| Compound | Space group | measured | Method | Result |
|---|---|---|---|---|
| LaAcI<sub>2</sub> (lanthanum actinium iodide) | P-3m1 | - | r2SCAN+rVV10 | volume 34.8 Å3/atom |
| Be<sub>8</sub>P<sub>2</sub>Se<sub>5</sub> | P4<sub>2</sub>/nmc | - | HSE06 hybrid DFT | calculated bandgap 1.72 eV |
| xenotime YPO<sub>4</sub> | I4<sub>1</sub>/amd | optical gap 8.55 eV (powder, 7 K, exciton peak in VUV luminescence excitation spectrum) | HSE06 hybrid DFT | calculated bandgap 7.86 eV |
| CsAuSe<sub>4</sub> (cesium gold selenide) | C2/m | - | r2SCAN+rVV10 | net spin moment 0.00 μB/atom |
| PbThI6 | P312 | - | rev-vdW-DF2 | mass density 5.51 g/cm3; E<sub>hull</sub> (compound itself excluded from the hull) 13 meV atom⁻¹ |
| TlInI<sub>2</sub> (thallium indium iodide) | Amm2 | - | HSE06+D3 | calculated bandgap 1.86 eV |
| β1-PdZn | - | - | r2SCAN meta-GGA | ρ<sub>ph</sub>(300 K) along the best-conducting direction (r2SCAN) 2.70 μΩ·cm; ρ<sub>max</sub>/ρ<sub>min</sub> over crystal directions in r2SCAN 1.85; Ziman resistivity ρ<sub>e</sub>-ph at T = 77 K 0.71 μΩ·cm; temperature coefficient of the phonon-limited resistivity at 300 K in r2SCAN 0.35 % per K; Drude momentum relaxation time at T = 300 K calculated with r²SCAN 22.8 fs; plasma energy ħω_p (r2SCAN) 7.43 eV |
| Tl<sub>3</sub>MoH<sub>5</sub>TeO<sub>9</sub> | P1 | - | r2SCAN+rVV10 | static ε<sub>r</sub> 13.7 |
| Te<sub>6</sub>O<sub>11</sub>Cl<sub>2</sub> | P2<sub>1</sub> | - | HSE06 hybrid DFT | calculated bandgap 4.14 eV |
| BaCu2Sb2 | I4/mmm | - | r2SCAN+rVV10, for the best-conducting or the mean polarisation | energy of the lowest-lying plasmon mode for the most conducting or the mean polarization 12.60 eV |
| Li-Au compound LiAu<sub>3</sub> | I4/mmm | - | DFT (PBEsol) | ΔE<sub>f</sub> -0.35 eV atom⁻¹ |
| Ba<sub>2</sub>OsC<sub>2</sub> (barium osmium carbide) | P-3m1 | - | DFT (PBE) | calculated bandgap 0.00 eV |
| SrZnSi<sub>2</sub> (strontium zinc silicide) | Cmcm | - | DFT (PBEsol) | resistivity of a square wire of width 8 nm at 300 K 32.5 μΩ·cm |
| KAgI2 | I4/mcm | - | DFT (PBEsol) | ΔE<sub>f</sub> -0.82 eV atom⁻¹ |
| BeCO3·H2O | P1 | - | DD-r2SCANH | calculated bandgap 10.47 eV |
| huntite-type HoGa<sub>3</sub>(BO<sub>3</sub>)<sub>4</sub> | - | - | r2SCAN meta-GGA | ΔE<sub>f</sub> -2.60 eV atom⁻¹ |
| CrB-type CaSi | - | - | DFT (PBE) | calculated bandgap 0.00 eV |
| VReO<sub>6</sub> (vanadium rhenium oxide) | P1 | - | r2SCANh | calculated smallest direct band-gap energy E<sub>g</sub>,dir 2.33 eV; mass density 5.31 g/cm3 |
| orthorhombic GeSe | - | band gap 1.2 eV (optical) | r2SCAN+rVV10 | calculated bandgap 0.10 eV |
| Ba<sub>2</sub>CuRhN<sub>2</sub> (barium copper rhodium nitride) | Pmmm | - | r2SCAN meta-GGA | mass density 6.49 g/cm3; E<sub>hull</sub> (compound itself excluded from the hull) 44 meV atom⁻¹; E<sub>coh</sub> per atom 4.32 eV atom⁻¹; DOS(E<sub>F</sub>) 0.35 per eV per atom |
| NaGe<sub>2</sub>HO | P-3m1 | - | r2SCAN+rVV10 | volume 16.9 Å3/atom |
| Zn4In3N5F2 | I-4m2 | - | r2SCAN+rVV10 | ΔE<sub>f</sub> -0.63 eV atom⁻¹ |
| V<sub>2</sub>O<sub>5</sub> (vanadium oxide) | P321 | V2O5 (Pmmn): density 3.35 g/cm³ (298 K); V2O5 (orthorhombic, Pmmn): cohesive energy 3802 kJ/mol (atomization energy at 0 K) | r2SCAN+rVV10 | mass density 2.49 g/cm3; E<sub>coh</sub> per atom 5.85 eV atom⁻¹ |
| ScI<sub>3</sub>Cl<sub>6</sub> | R-3 | - | r2SCAN+rVV10 | volume 31.4 Å3/atom |
| Sr<sub>4</sub>AlSi<sub>7</sub> (strontium aluminum silicide) | R3 | - | r2SCAN meta-GGA | mass density 3.33 g/cm3; E<sub>hull</sub> (compound itself excluded from the hull) 30 meV atom⁻¹; E<sub>coh</sub> per atom 4.03 eV atom⁻¹; DOS(E<sub>F</sub>) 0.21 per eV per atom |
| Th-Ir-Al compound ThIrAl | P-62m | - | r2SCAN meta-GGA | calculated bandgap 0.00 eV |
| SrTe3 | Pm-3n | - | r2SCAN+rVV10 | mass density 6.38 g/cm3; E<sub>coh</sub> per atom 3.11 eV atom⁻¹; DOS(E<sub>F</sub>) 0.979 per eV per atom |
| Bi2Ge2As2Se3 | P-3m1 | - | r2SCAN+D4 | net spin moment 0.00 μB/atom |
| Ni<sub>3</sub>CoO<sub>6</sub> (nickel cobalt oxide) | R3 | - | r2SCAN+U | ΔE<sub>f</sub> -1.00 eV atom⁻¹ |
| Na<sub>2</sub>BiCuCl<sub>6</sub> (sodium bismuth copper chloride) | R3 | - | r2SCAN+rVV10 | mass density 3.50 g/cm3; E<sub>hull</sub> (compound itself excluded from the hull) 21 meV atom⁻¹; E<sub>coh</sub> per atom 3.14 eV atom⁻¹ |
| Sr-Pd-Ag compound Sr<sub>2</sub>Pd<sub>3</sub>Ag | P6<sub>3</sub>/mmc | - | PBEsol with the coupling to phonons | γ 6.48 mJ/(mol K²) |
| Ac<sub>2</sub>ZnO<sub>4</sub> (actinium zinc oxide) | I4/mmm | - | r2SCAN meta-GGA | net spin moment 0.00 μB/atom |